When unstrained GaAs (zincblende, F-43m) is measured, the band gap is 1.42 eV (300 K, spectroscopic ellipsometry). We ran GW (G₀W₀@PBE) on 2H-gallium(III) arsenide (+1.5% uniaxial strain parallel to [0001]) and found that its computed smallest direct gap is 1.002 eV.
We ran HSE03 on ordered Sc2Ga0.5Al0.5As3 in P3m1 (same cell size and shape as In4GaAlAs6) and found that its computed smallest direct gap is 1.476 eV.
We ran r2SCAN meta-GGA on H2TeO3 in P1 and found that its computed smallest direct gap is 4.242 eV.
We ran HSEsol on La4MgOS6 in P6_3mc and found that its computed smallest direct gap is 3.850 eV.
We ran DFT (PBEsol) on hafnium germanate (HfGeO4) in P2_12_12 and found that its computed smallest direct gap is 3.095 eV.
In the lab, unstrained BaZrO3 (cubic perovskite, Pm-3m) shows a smallest direct gap of 4.86 eV (UV-visible transmittance). When cubic BZO in Pm-3m (-0.8% biaxial strain parallel to (110)) is calculated with HSE06@PBE, the computed smallest direct gap is 5.189 eV.
When ordered MgBr1.5I0.5 in P3m1 (under 3 GPa pressure) is calculated with vdW-DF-cx, the computed smallest direct gap is 3.287 eV.
When LaBiAl2O6 in P4/mmm is calculated with GW (G₀W₀@PBEsol), the computed smallest direct gap is 4.575 eV.
Measurements on unstrained CdF2 (Fm-3m) find a smallest direct gap of 8.4 eV. When cadmium(II) fluoride (CdF2) in P4_2/mnm (same cell size and shape as HgF2) is calculated with PBE+D3(BJ) (remark: doubtful), the computed smallest direct gap is 2.751 eV.
We ran DFT (PBEsol) on Zr6TiGeO16 in C2 and found that its computed smallest direct gap is 3.538 eV.
When rock-salt barium monotelluride is calculated with DFT (PBE), the computed smallest direct gap is 1.971 eV.
Measurements on unstrained Al0.75Ga0.25As (alloy, F-43m) find a smallest direct gap of 2.42 eV (300 K, Schottky barrier photoresponse). We ran HSE06 hybrid DFT on ordered Al0.75Ga0.25As in P-43m (+4.5% biaxial strain parallel to (111)) and found that its computed smallest direct gap is 1.248 eV.
We ran rSCAN on SnSi3O8 in P-4m2 and found that its computed smallest direct gap is 4.283 eV.
We ran HSE06@PBE on Mg2TlInI8 in Cmmm and found that its computed smallest direct gap is 1.146 eV.
We ran r2SCAN meta-GGA on Pb3HfTi2O9 in Cmmm (under 8 GPa pressure) and found that its computed smallest direct gap is 2.484 eV.
When SrAs2O6 in P-31m (under 4 GPa pressure) is calculated with GW (G₀W₀@PBE), the computed smallest direct gap is 6.772 eV.
We ran BLYP on In2Ga3AlN6 in Cm (-0.75% biaxial strain parallel to (100)) and found that its computed smallest direct gap is 0.859 eV.
Measurements on unstrained AlN (2H, P63mc) find a band gap of 6.2 eV (300 K). We ran r2SCAN meta-GGA on aluminium nitride (AlN) (+1.6% uniaxial strain parallel to [0001]) and found that its computed smallest direct gap is 4.932 eV.
We ran PBE0 on MgZn2SSe2 in P3m1 (same cell size and shape as CdZn2SSe2) and found that its computed smallest direct gap is 3.286 eV.
When tungsten triselenide (WSe3) in P4/ncc is calculated with HSE06@PBE, the computed smallest direct gap is 0.937 eV.
In the lab, SrTiO3 (cubic perovskite, Pm-3m) shows a smallest direct gap of 3.77 eV (single crystal, 300 K, spectroscopic ellipsometry). When strontium titanium oxide (SrTiO3) in R3m is calculated with DFT (PBEsol), the computed smallest direct gap is 2.368 eV.
We ran PBE0@PBE on ZrPtS4 in P2/m (-4.5% uniaxial strain along [010], other dimensions held) and found that its computed smallest direct gap is 2.183 eV.
We ran WC on kotoite-type Mg3B2O6 (+1.5% biaxial strain parallel to (010)) and found that its computed smallest direct gap is 5.505 eV.
In the lab, In0.5Al0.5N (alloy, wurtzite, P63mc) shows an optical gap of 2.56 eV (film, sputtered on sapphire, degenerate n-type 10^20-10^21 cm-3, Burstein-Moss shifted). When ordered In0.5Al0.5N in P3m1 (under 6 GPa pressure) is calculated with GW (G₀W₀@PBE), the computed smallest direct gap is 1.881 eV.